Computed values

[vdW-DF-cx] post-perovskite CaPtO3: calculated smallest valence-to-conduction band separation at the same k-point = 1.34 eV
[revTPSS] rhombohedral CsIO3 (R3m, No. 160): formation energy = -0.95 eV per atom; vs measured: CsIO3 (phase not stated): formation enthalpy = -525.9 kJ/mol (298 K)
[rVV10] monoclinic La2O2(SO4) (C2/c, No. 15): V/N = 14.0 Å^3/atom
[LDA] monoclinic Fe4Al13: vL = 7.79 km s⁻¹, transverse sound velocity vt = 4.53 km s⁻¹, θD = 624 K
[LDA] hexagonal LaCu2 (P6/mmm, No. 191): a = 4.212 angstrom, lattice parameter c = 3.732 angstrom; vs measured: a = 4.346, c = 3.807 Å (diffraction)
[r2SCAN] La4Cu6MnS10 (P-1): formation energy = -1.44 eV per atom
[revPBE+D3] cubic Co3O4 (remark: D3 may have made this false): formation energy = -0.94 eV per atom; vs measured: formation enthalpy = -891 kJ/mol
[B3LYP] PbBiO2Cl (Cmcm), on the r2SCAN structure: calculated energy band gap = 3.57 eV; vs measured: optical gap = 2.45 eV (at an unstated temperature, by diffuse reflectance, on a powder)
[HSE06+D3] monoclinic LaVI5O16 (P2_1/c, No. 14): V/N = 14.8 Å^3/atom; vs measured: volume = 15.52 Å³/atom (293 K, diffraction)
[HSE06+D3] monoclinic BiCdO2Cl (P2_1/m, No. 11): calculated smallest valence-to-conduction band separation at the same k-point = 4.31 eV
[vdW-DF2] trigonal CsTa3O6(SeO3)2 (P-3m1, No. 164): calculated smallest valence-to-conduction band separation at the same k-point = 2.52 eV
[MS2] beta-NaBH4 (P4_2/nmc, No. 137): formation energy = -0.41 eV per atom; vs measured: NaBH4 (Fm-3m): formation enthalpy = -188.6 kJ/mol (298 K)
[r²SCANh] chalcopyrite CuGaS2 (I-42d): V/N = 18.6 Å^3/atom; vs measured: volume = 18.75 Å³/atom (diffraction)
[AM05] NaLiHSiB3O8 (P21/c): V/N = 10.1 Å^3/atom; vs measured: volume = 9.90 Å³/atom (298 K, diffraction)
[r2SCAN] rutile PbO2: V/N = 14.2 Å^3/atom; vs measured: volume = 13.87 Å³/atom (diffraction)
[r²SCAN+D3] X2-Y2SiO5 (C2/c, No. 15): V/N = 13.2 Å^3/atom; vs measured: volume = 13.32 Å³/atom (diffraction)
[HSE06] cubic KI (Fm-3m, No. 225): calculated smallest valence-to-conduction band separation at the same k-point = 4.88 eV; vs measured: band gap = 6.2 eV (rocksalt)
[B3LYP] monoclinic KClO3 (P2_1/m, No. 11): a = 4.684 angstrom, cell parameter along the b axis = 5.754 angstrom, lattice parameter c = 7.402 angstrom, lattice parameter β = 110.25 °; vs measured: a = 4.657, b = 5.591, c = 7.099 Å (single crystal, single-crystal X-ray diffraction, on the paper's own axes)
[r2SCAN] hexagonal Ba3ZnSb2O9 (P6_3/mmc, No. 194): binding energy per atom relative to free atoms = 4.87 eV per atom
[r²SCANh] orthorhombic LiMgPO4 (Pnma, No. 62) (remark: of the electrons alone, at long wavelengths): n = 1.59, birefringence magnitude = 0.0175
[vdW-DF3-opt2] rock-salt NbC: a = 4.470 angstrom; vs measured: a = 4.461 Å (γ, fcc (rock-salt))
[r2SCAN] wittichenite (BiCu3S3): calculated energy band gap = 0.86 eV; vs measured: optical gap = 1.45 eV (approximate value)
[PBE0] ZnTe (F-43m), on the r2SCAN+rVV10 structure: calculated energy band gap = 2.93 eV; vs measured: band gap = 2.26 eV (cubic, 300 K)
[vdW-DF-cx] orthorhombic PbVO2(SeO3)F (Pbca, No. 61): a = 8.140 angstrom, cell parameter along the b axis = 12.912 angstrom, lattice parameter c = 9.800 angstrom; vs measured: a = 8.147, b = 13.026, c = 9.812 Å (293 K, diffraction, on the paper's own axes)